First-principles data

compound & symmetry & functional & remark & result & experiment \\
\hline
Ba1 Ho2 O5 Zn1 & Pnma & PBE0 & of the electrons alone, at long wavelengths & n 1.99; birefringence Δn 0.0163 & - \\
LuPd3 & Pm-3m & HSE06+D3 & - & lattice constant a 3.989 Å & a = 4.029 Å (diffraction) \\
Ba1 Sn5 & P6/mmm & DFT-LDA & - & atomic volume 28.1 Å³ per atom & - \\
B20 CoSi & P213 & HSE & - & compression modulus 208 GPa & bulk modulus = 207 GPa \\